When Mg4ZnCdO6 (space group C2, #5) (-1% [010] uniaxial strain) is calculated with mTASK, the calculated band gap E_g is 3.73 eV.
When SnPt4Se10 (space group C2/m) (at 3 GPa) is calculated with r²SCAN+D3(BJ), the density of states N(E) averaged over approximately E_F ± 0.4 eV is 0.176 states/eV per atom.
We ran HISS on Cs2MnF4 (space group I4/mmm) (remark: not the ground state) and found that its electron effective mass m* is 0.44 m0.
We ran revTPSS on TaGe (space group P6_3/mmc, #194) and found that its calculated band gap E_g is 0.00 eV.
We ran SevenNet-l3i5 (machine-learned potential) on TaNbCN (space group P21/m) and found that its atomic volume is 11.2 Å³ per atom.
When PbZnSe2 (space group Pmc2_1, #26) is calculated with r²SCAN, the heat of formation is -0.64 eV atom⁻¹.
We ran PET-MAD-S 1.6 (machine-learned potential) on Ta3MoC4 (space group Pm-3m) and found that its atomic volume is 10.9 Å³ per atom.
When Sr3In2O6 (space group I4/mmm, #139) is calculated with HSE06, the calculated band gap E_g is 2.22 eV.
When BaPbScNbO6 (space group R3) is calculated with PBEsol (remark: doubtful), the orientationally averaged effective hole mass (harmonic average) is 1.154 m0.
We ran revPBE0 on Zr3Hf2S7Se3 (space group P3m1, #156) and found that its calculated minimum direct energy gap is 2.143 eV.
We ran LAK on Hf5Al2C3 (space group R-3m) and found that its density of states N(E) averaged over approximately E_F ± 0.2 eV is 0.217 states/eV per atom.
We ran PBEsol+SOC on EuMgBi2 (space group I4/mmm, #139) and found that its largest local magnetic moment (spin contribution) is 6.531 μ_B and its largest magnitude of the atomic orbital moment μ_L is 0.311 μ_B.
When Sc2Se2S (space group R3m, #160) is calculated with rev-vdW-DF2, the calculated band gap E_g is 1.34 eV.
When ZrMo2O8 (space group P-3m1, #164) (uniaxial ε_[1-100] = +2%, ε_⊥ = 0) is calculated with HSE06+D3, the average distance from each atom to its closest neighbor is 1.774 angstrom, the shortest Zr–X distance (X in the first shell) is 2.080 angstrom and the maximum first-shell Zr–neighbour separation r_max is 2.089 angstrom.
When SiSe (space group Cmc2_1, #36) is calculated with LDA, the heat of formation is -0.25 eV atom⁻¹.
When CaGaSn (space group P6_3/mmc, #194) is calculated with PET-MAD-S 1.6 (machine-learned potential), the atomic volume is 25.5 Å³ per atom.
When Pb2HfTiO6 (space group Fm-3m, #225) is calculated with r²SCAN, the atomic volume is 13.1 Å³ per atom.
When Pd3Ni3Ge2Si2 (space group Cm, #8) is calculated with r²SCAN, the heat of formation is -0.33 eV atom⁻¹.
When BN (space group P-6m2, #187) (+1% [1-100] uniaxial strain) is calculated with GFN1-xTB (tight binding) (remark: doubtful), the orientationally averaged effective hole mass (harmonic average) is 1.869 m0.
We ran TM on WCu3 (space group Immm, #71) and found that its calculated band gap E_g is 0.00 eV.
We ran PBEsol on HfZrMoO6 (space group Cm, #8) and found that its atomic volume is 11.0 Å³ per atom.
When Co5Ni3 (space group Cmmm, #65) is calculated with MEAM (force field), the lowest optical phonon frequency at Γ (imaginary shown as negative) is 155.5 1/cm.
We ran PBEsol on hexagonal Gd2O3 (space group P-3m1, #164) (under biaxial strain of +1.6% in the (11-20) plane, other dimensions fixed) and found that its net magnetic moment μ is 2.80 μ_B/atom.
We ran PBEsol on InTaNi2 (space group P4/mmm, #123) and found that its heat of formation is -0.19 eV atom⁻¹.
When LaCoNiGa5 (space group C2/m) is calculated with SevenNet-0 (machine-learned potential), the atomic volume is 17.1 Å³ per atom.
When TiPtTe4 (space group P2/m, #10) is calculated with vdW-DF-C09, the density of states N(E) averaged over approximately E_F ± 0.2 eV is 0.604 states/eV per atom.
When Cs4Au2PSb (space group Amm2) is calculated with optB88-vdW, the atomic volume is 38.2 Å³ per atom.
We ran PET-OMat-S (machine-learned potential) on HgAsN (space group P3m1) (remark: doubtful: it relaxed to a cell whose proportions differ from the given one's by over 8%) and found that its heat of formation is 0.41 eV atom⁻¹.
When CrNi2AuN (space group P4/mmm) is calculated with r²SCAN (remark: not the ground state; doubtful), the isotropic shear modulus μ (Hill approximation) is 74.56 GPa, the isotropic Young's modulus in the Voigt–Reuss–Hill (VRH) scheme is 199.0 GPa, the single-crystal elastic constant C11 is 311.9 GPa, the single-crystal elastic constant C12 is 157.7 GPa, the single-crystal elastic constant C13 is 126.6 GPa and the single-crystal elastic constant C33 is 355.6 GPa.
In experiments on unstrained Bi4Se3 (R-3m), the volume is 30.08 Å³/atom (diffraction). When laitakarite (Bi4Se3) (-1.2% [0001] uniaxial strain) is calculated with HSE06+D3(BJ), the atomic volume is 28.6 Å³ per atom.
We ran PET-OMAD-S (machine-learned potential) on VMo2NbSe8 (space group P2/m, #10) and found that its lowest optical phonon frequency at Γ (imaginary shown as negative) is 81.61 1/cm.
When C12H8AgN5O3 (space group C2, #5) is calculated with LDA, the calculated minimum direct energy gap is 1.461 eV.